Simulation summary

Task: estimate the PBE result for rhombohedral ScGaN2 (space group R-3m, rhombohedral) (biaxial ε∥ = +1%, (0001) plane).
Answer: average electronic part of the relative permittivity 8.958

As measured, MgF2 (P42/mnm) has an electronic permittivity of 1.91 (rutile), a refractive index of 1.35 (at 4300 nm, Irtran-1) and a size of the birefringence of 0.012 (single crystal, green light, optically positive).
Task: estimate the PBEsol result for rutile MgF2.
Answer: average electronic part of the relative permittivity 1.993, polarization-averaged long-wavelength refractive index 1.412 and linear birefringence (e-ray index minus o-ray index) 0.012

Task: estimate the PBE result for orthorhombic Ga2AlPAs2 (space group Imm2, orthorhombic) (biaxial ε∥ = -1%, (001) plane) (remark: doubtful).
Answer: average electronic part of the relative permittivity 11.36 and polarization-averaged long-wavelength refractive index 3.371

Experimentally, NaBr (Fm-3m) at ambient pressure has an electronic permittivity of 2.62 (square of refractive index, labelled sodium D line) and a refractive index of 1.641 (at 589 nm, 298 K).
Q: What does PBE give for rock-salt NaBr (space group Fm-3m) (at 2 GPa)?
A: The average electronic part of the relative permittivity is 2.926, the polarization-averaged long-wavelength refractive index is 1.711 and the linear birefringence (e-ray index minus o-ray index) is 0.000.

Q: What does PBE give for orthorhombic K2CuAs (space group Cmcm, orthorhombic) (at a pressure of 3 GPa) (remark: doubtful)?
A: The average electronic part of the relative permittivity is 6.853 and the polarization-averaged long-wavelength refractive index is 2.618.

Task: estimate the PBEsol result for tetragonal NaMgAs (space group P4/nmm, tetragonal) ([100] axis strained by -1.5%, remaining dimensions unchanged) (remark: doubtful).
Answer: average electronic part of the relative permittivity 8.182 and polarization-averaged long-wavelength refractive index 2.861

Task: estimate the PBEsol result for tetragonal HfZrO4 (space group P-4m2, tetragonal).
Answer: average electronic part of the relative permittivity 5.268

Task: estimate the PBEsol result for orthorhombic Mg2Cd4SeTe5 (space group Pmm2, orthorhombic) (remark: doubtful).
Answer: average electronic part of the relative permittivity 7.520 and polarization-averaged long-wavelength refractive index 2.742

Experimentally, GaAs0.75P0.25 (alloy, F-43m) has a refractive index of 3.24 (polycrystal, at 2070 nm, 300 K, Se- or Te-doped, n~1e18 cm-3). Experimentally, GaP0.25As0.75 (alloy) has an electronic permittivity of 10.087 (single crystal, 87 K, infrared optical measurement).
Q: What does PBEsol give for Ga4PAs3 (space group P-4m2) (remark: doubtful)?
A: The average electronic part of the relative permittivity is 13.61 and the polarization-averaged long-wavelength refractive index is 3.689.

Q: What does PBE+D3(BJ) give for hexagonal AlBNP (space group P-6m2, hexagonal) (biaxial ε∥ = -1.6%, (0001) plane) (remark: doubtful)?
A: The average electronic part of the relative permittivity is 11.46.

Q: What does LDA give for cubic AlGa3N4 (space group P-43m, cubic)?
A: The average electronic part of the relative permittivity is 5.491, the polarization-averaged long-wavelength refractive index is 2.343 and the linear birefringence (e-ray index minus o-ray index) is 0.000.

Q: What does PBE give for trigonal GaB5P6 (space group P31m, trigonal) (remark: doubtful)?
A: The average electronic part of the relative permittivity is 9.820.

Experimentally, unstrained CdS (hawleyite, F-43m) has a refractive index of 2.5 (at 589 nm). Experimentally, unstrained CdS (zincblende, F-43m) has an electronic permittivity of 5.27.
Q: What does RPBE+D3 give for cubic CdS (space group F-43m, cubic) (+3% biaxial (111) strain at constant perpendicular cell length) (remark: doubtful)?
A: The average electronic part of the relative permittivity is 6.106 and the polarization-averaged long-wavelength refractive index is 2.471.

When unstrained CdTe (F-43m) is measured, the electronic permittivity is 7.1. When unstrained CdTe (zincblende, F-43m) is measured, the refractive index is 2.8 (300 K).
Task: estimate the PBEsol result for zinc blende CdTe (space group F-43m, cubic) (+0.5% axial strain in the [111] direction) (remark: doubtful).
Answer: average electronic part of the relative permittivity 9.552 and polarization-averaged long-wavelength refractive index 3.091

Q: What does PBE give for orthorhombic SnGe2SiO8 (space group Pmmm, orthorhombic) (biaxial ε∥ = +1.5%, (001) plane) (remark: doubtful)?
A: The average electronic part of the relative permittivity is 4.589 and the polarization-averaged long-wavelength refractive index is 2.142.

Q: What does PBEsol give for tetragonal Hf3ZrO8 (space group P-42m, tetragonal) (biaxial ε∥ = +2%, (001) plane)?
A: The average electronic part of the relative permittivity is 5.280, the polarization-averaged long-wavelength refractive index is 2.298 and the linear birefringence (e-ray index minus o-ray index) is -0.154.